DFT (LDA) run on orthorhombic MnCo2B4 (Immm), ++−− spin pattern finished: calculated VBM–CBM gap = 0.00 eV
mBEEF run on tetragonal Mn3Pt (P-4m2) finished: DOS near E_F (about ±0.4 eV) = 0.611 states/eV per atom, largest local spin magnetic moment μ_spin = 3.579 μB [experiment: Mn3Pt (Pm-3m): ordered moment 3 μB (for Mn, 77 K, neutron powder diffraction)]
r²SCAN-L run on rhombohedral ordered RbAg3Sn0.5Ge0.5 (R3m) (remark: doubtful: it includes the strain energy of another functional's geometry) finished: enthalpy of formation = -0.01 eV per atom
DFT-r2SCAN run on monoclinic V9MoW (Cm), pressure: 4.5 GPa finished: cell volume per atom = 13.5 Å^3/atom
HISS run on NbCo2 (P63/mmc), -0.5% uniaxial strain along [0001] finished: DOS near E_F (about ±0.4 eV) = 0.374 states/eV per atom, spin polarization near E_F = 10.82 %, largest local spin magnetic moment μ_spin = 2.102 μB
DD-r²SCANH run on tetragonal LiAgScAlS4 (I-4), lattice parameters set to LiAgAlGaS4 values finished: calculated lowest direct bandgap = 4.334 eV
DFT-r2SCAN run on Ba3Mg2Cu2As4 (P-3m1) finished: harmonic mean of the directional hole effective masses = 0.169 m_0, G_H = 37.12 GPa, VRH-averaged elastic modulus E = 90.56 GPa, elastic modulus C11 = 106.2 GPa, elastic modulus C12 = 31.16 GPa
optB88-vdW run on monoclinic Ti2Ta3Si4 (P21/c), lattice parameters set to Hf2Ta3Si4 values finished: DOS near E_F (about ±0.4 eV) = 0.473 states/eV per atom
CHGNet 0.3.0 (machine-learned potential) run on FeB-type zirconium monogermanide, (001) plane strained biaxially by -2.25%, remaining dimensions unchanged finished: total energy per atom referenced to zero strain = 16.75 meV per atom, mean in-plane stress (negative in compression) = -7.321 GPa
DFT-r2SCAN run on monoclinic La6GeTe3S2 (C2/m), under uniaxial strain of +2.4% in the [010] direction finished: length of lattice vector a = 7.529 Å, cell parameter along the b axis = 13.42 Å, length of lattice vector c = 7.814 Å, ρ_calc = 6.032 g/cm^3, average nearest-neighbor distance = 3.064 Å, shortest La–neighbor distance in the first coordination shell = 2.989 Å
DFT-r2SCAN run on rhombohedral Ti4C3Pb (R-3m) finished: cell volume per atom = 12.9 Å^3/atom
DFT-r2SCAN run on Sr3Ga3Ge2TaO14 (P321) finished: average electron effective mass = 0.45 m_0
DFT-r2SCAN run on tetragonal Ta3Cr4 (I4/mmm), lattice parameters set to Ta3Nb4 values finished: magnetic moment per atom = 1.06 μ_B/atom
rVV10 run on monoclinic C10H6B2F4N4 (C2/m) (remark: without LO-TO splitting) finished: highest phonon wavenumber at q = 0 (without LO–TO splitting) = 3382 cm^-1
DFT-PBEsol run on tetragonal CoPt12Li3 (P4/mmm) finished: cell volume per atom = 14.0 Å^3/atom
MACE-MPA-0 (machine-learned potential) run on tetragonal TiCo2Sn (P4/mmm), (001) plane strained biaxially by +1%, remaining dimensions unchanged finished: total energy per atom referenced to zero strain = 3.186 meV per atom, mean in-plane stress (negative in compression) = 3.506 GPa